Within MACE-MPA-0 (machine-learned potential), Cu2CdSnSTe3 (Cm) (remark: without LO-TO splitting) is found to have an ω_max(Γ) of 265 cm^-1.
orthorhombic CO2 (Pbcn, no. 60) (pressurized to 1.5 GPa) was studied in vdW-DF3-opt2 (remark: without LO-TO splitting), where its ω_max(Γ) equals 2408 cm^-1. When CO2 (alpha-CO2 (cubic), Pa-3) is measured, the highest zone-centre phonon is 2344 cm⁻¹ (film, 65 K, infrared transmission spectroscopy).
rhombohedral In3Al2As5 (R-3m, no. 166) was studied in PET-MAD-S 1.6 (machine-learned potential) (remark: without LO-TO splitting), where its ω_max(Γ) equals 237 cm^-1.
tetragonal Ga7AsSb6 (I-4m2, no. 119) was studied in PET-OMAD-S (machine-learned potential) (remark: without LO-TO splitting), where its ω_max(Γ) equals 234 cm^-1.